compound & space group & case & functional & remark & result & measured \\
\hline
B1 LaTe & - & - & PW91 & - & theoretical band gap Eg 0.00 eV & band gap = 0 eV (NaCl type, a metal, no gap) \\
hexagonal Na3Bi & P63/mmc & - & GGA-PBEsol & - & shear modulus (VRH average) 10.69 GPa; Young's modulus E in the Hill approximation 26.80 GPa; single-crystal elastic constant C11 36.79 GPa; single-crystal elastic constant C12 14.62 GPa; single-crystal elastic constant C13 4.23 GPa; single-crystal elastic constant C33 43.46 GPa & - \\
AsTaO4 & Cmmm & - & GW (G0W0 from PBE) & - & theoretical band gap Eg 1.92 eV & - \\
SnPb2SiO8 & Cmm2, no. 35 & - & SevenNet-0+D3(BJ) (machine-learned potential) & - & lowest q = 0 optical phonon frequency ν_opt (minus sign if imaginary) 42.18 cm⁻¹ & - \\
RuNi3Si8 & C2/m, no. 12 & - & PET-OMat-S (machine-learned potential) & - & lowest q = 0 optical phonon frequency ν_opt (minus sign if imaginary) 89.45 cm⁻¹ & - \\
Rb2PdI6 & Fm-3m, no. 225 & - & r²SCAN & - & volume 40.4 Å³ per atom & volume = 38.87 Å³/atom (diffraction) \\
ZnO & P42/mmc & - & LDA & without LO-TO splitting & top zone-centre optical mode 663 cm⁻¹ & ZnO (P63mc): highest zone-centre phonon = 551.7 cm⁻¹ (single crystal, 10 K, inelastic neutron scattering) \\
BaCaF2Cl2 & R-3m, no. 166 & pressure: 1 GPa & GGA-PBE & - & direction-averaged hole mass mh (harmonic mean) 4.088 mₑ & - \\
alpha-GaAsO4 & P3121, no. 152 & biaxial ε∥ = +1.5%, (11-20) plane & LDA & doubtful & direction-averaged hole mass mh (harmonic mean) 3.430 mₑ & - \\
tetragonal WO3 & P4/ncc & - & GGA-PBE & - & volume 14.2 Å³ per atom & volume = 13.74 Å³/atom (diffraction) \\
TeBr2 & P42/mnm & at 2 GPa & rev-vdW-DF2 & doubtful: the gap is so narrow that the bands may be inverted & electron band mass 0.24 mₑ & - \\
ZrSnS4 & - & sheet, +3% uniaxial strain in its plane, at right angles to a shortest lattice vector & GGA-PBEsol & - & unit cell dimension a 3.613 Å; length of lattice vector b 6.569 Å; ⟨dNN⟩ 2.543 Å; z_max − z_min of the atomic positions 2.883 Å; shortest center-to-vertex distance in the Zr coordination polyhedron 2.542 Å; longest Zr bond length in the first coordination shell 2.642 Å & - \\
BiSbTe3 & - & 2D slab & GGA-PBEsol & without LO-TO splitting & top zone-centre optical mode 170 cm⁻¹ & - \\
BaSrHf2Ag4Bi4 & R3m, no. 160 & - & GGA-PBEsol & - & formation energy per atom -0.13 eV/atom & - \\
Fe4CoPdNi2 & Amm2, no. 38 & (001) biaxial strain, ε∥ = +4.5%, ε⊥ = 0 & GGA-PBEsol & - & ⟨dNN⟩ 2.520 Å; shortest center-to-vertex distance in the Fe coordination polyhedron 2.509 Å; longest Fe bond length in the first coordination shell 2.745 Å & - \\
Hg4S3Se & C2/m, no. 12 & - & GGA-PBE & - & formation energy per atom 0.03 eV/atom & - \\